Computed values

At the PBE level, tetragonal ordered Hf0.5Zr0.5O2 (space group P-4m2, No. 115) shows a unit-cell parameter a of 3.606 angstrom, a unit-cell edge length c of 5.255 angstrom, a crystal density of 8.112 g/cm3, an average nearest-neighbor distance of 2.072 angstrom and an avg. distance from Zr to its 4 NNs of 2.077 angstrom.
At the PBE level, the S(Br) defect in orthorhombic gold(I) bromide (AuBr) (space group Fddd, No. 70) (25% S doping, +2% biaxial strain in the (110) plane) shows a total magnetic moment per cell of 0.992 μB and a largest atomic spin magnetic moment of 0.365 μB.
At the MACE-MPA-0 (machine-learned potential) level, the trigonal ordered Mg0.5Cd0.5S0.5Se0.5(11-20) surface (space group P3m1, No. 156) (8.3 Å thick film) shows a surface energy σ of 0.35 J/m^2.
At the RPBE level, a (100)-cut slab of Co5Fe2 (around 8 Å thick, {310} surface in the parent cubic setting, substitutional Mn on the outermost Fe sites) shows a DOS near EF (about ±0.2 eV) of 1.098 states/eV per atom, a spin polarization around the Fermi energy of -68.30 % and a largest atomic spin magnetic moment of 3.895 μB.
At the HSE06@PBE level, a 2D sheet of Ga2In4Se5S shows a calculated maximum gap around the Fermi energy of 2.513 eV and a calculated electronic gap between occupied and empty levels of 2.513 eV.
According to PBEsol, monoclinic ordered Zr0.5Ti0.5O2 (space group P2/c, No. 13) has a calculated E_gap of 2.80 eV. As measured, Zr0.5Ti0.5O2 (alloy, Pbcn) has a band gap of 3.65 eV (diffuse reflectance at room temperature).
At the Stillinger-Weber (force field) level, the (11-20) surface of CdZnSeTe (space group R3m) (8.8 Å film) shows a surface energy σ of 0.75 J/m^2.
According to PBE, the trigonal SnPb2SeTe2(10-10) surface (space group P-3m1, No. 164) (15.7 Å thick film) has an average nearest-neighbor distance of 3.023 angstrom, a film thickness measured between the outermost atomic centers of 14.54 angstrom and a shortest interatomic distance of 2.885 angstrom.
According to vdW-DF-C09, a 2D sheet of hexagonal niobium diselenide (NbSe2) (space group P63/mmc, No. 194) (layer number N = 1) has a DOS near EF (about ±0.2 eV) of 0.908 states/eV per atom.
At the PBE level, Nb3Sn (space group Pm-3m) shows a volume per atom of 19.0 Å3/atom. Experiment gives Nb3Sn (Pm-3n) a volume of 18.64 Å³/atom (diffraction).
According to PBEsol, the orthorhombic Sn8AuPd(010) surface (space group C222, No. 21) (17.6 Å thick film) has an E_vac − EF of 4.07 eV.
At the PBEsol level, a 2D sheet of B6PN5 shows an average two-dimensional elastic modulus E2D of 233.7 N/m.